With PBEsol+D3(BJ), we obtain for Al-site Be (BeAl) (site 4 of 5) in Ga3Al5As4Sb4 (P3m1, no. 156) (dopant: Be, 20%) (remark: doubtful) a net spin moment of the cell of 0.144 μB and a largest spin moment on one atom of 0.018 μB.
With PBE+D3(BJ), we obtain for WSSe (P-3m1, no. 164) a calculated widest gap near the Fermi level of 0.733 eV and a calculated gap between filled and empty levels of 0.733 eV. Experiment gives WSSe (P3m1) an optical gap of 1.89 eV (film, 1 layer, 4 K, reflectance contrast and photoluminescence).